First-principles data

formula  space group  system  functional  remark  result  measured
Mg2CdO3  P-3m1  -  a fit to the RPA's screening (on r2SCAN's bands)  -  inverse screening radius 1.44 Å⁻¹  -
Ni2Ir  Cmcm, no. 63  (131) surface  r2SCAN+rVV10  -  workfunction 5.27 eV  -
HoPt7  Fm-3m, no. 225  (110) surface  DFT-r2SCAN  -  workfunction 4.70 eV  -
In4SiO8  C2/m, no. 12  -  DFT-r2SCAN  -  volume per atom 13.0 Å³ per atom  -
β-As2Te3  -  -  vdW-DF-cx  -  volume per atom 27.4 Å³ per atom  As2Te3 (C2/m): volume = 28.47 Å³/atom (diffraction)
Ca12OsV7O32  P1, no. 1  -  DFT-r2SCAN  the magnetic order is undecided  magnetic moment per atom 0.02 μB per atom  -
HfMoSi  Pnma, no. 62  -  r2SCAN+rVV10  -  elongation ratio of the Wulff shape 1.02; ECS flatness 1.012; Wulff area ratio A_{hkl}/A_total for the dominant form 35 %; mean surface energy of the equilibrium morphology 2.74 J m⁻²; formation energy of a 5 nm nanoparticle -0.399 eV/atom; sphericity of the equilibrium crystal shape 0.95  -
3R-CuFeO2  -  -  r2SCAN+U  -  formation energy per atom -1.27 eV/atom  formation enthalpy = -127.3 kcal/mol (single crystal, 298 K)
wolframite-type MnWO4  -  ion: O, by: vacancy, directions: 3  a learned potential (on structures that it relaxed and DFT didn't)  -  ML-potential V_O diffusion barrier E_mig for transport in all three directions 2.26 eV  -
Al2GeTe  I-42d, no. 122  -  derived from HSE06, and from the study of doping limits (r2SCAN+rVV10, against HSE06's band edges)  -  Fermi energy range ΔE_F between the two doping limits 1.13 eV  -
KBi5Nb4O18  Cm, no. 8  (010) surface  band alignment in G0W0 (on r2SCAN's bands)  from the mean of two faces 2.6 eV apart  E_vac − E_VBM (G0W0, lowest-energy surface) 6.63 eV; EA (G0W0) 2.40 eV  -
CaAl2Si2-type BaMg2As2  -  -  r2SCAN, without spin-orbit coupling, averaged at 300 K, over all directions  -  average hole effective mass 0.62 m₀  -
cuprite (Cu2O)  -  -  DFT-r2SCAN  -  calculated bandgap 0.79 eV  band gap = 2.0 eV (bulk)
TiSn7O16  Immm, no. 71  -  DFT-HSE06  -  magnetic moment per atom 0.00 μB per atom  -
ZnGaPS  R3m  (01-18) surface  r2SCAN+rVV10  -  surface energy per unit area 0.87 J m⁻²  -
Ag18CoN6Se5O18  P3  -  DFT-r2SCAN  -  volume per atom 14.6 Å³ per atom  -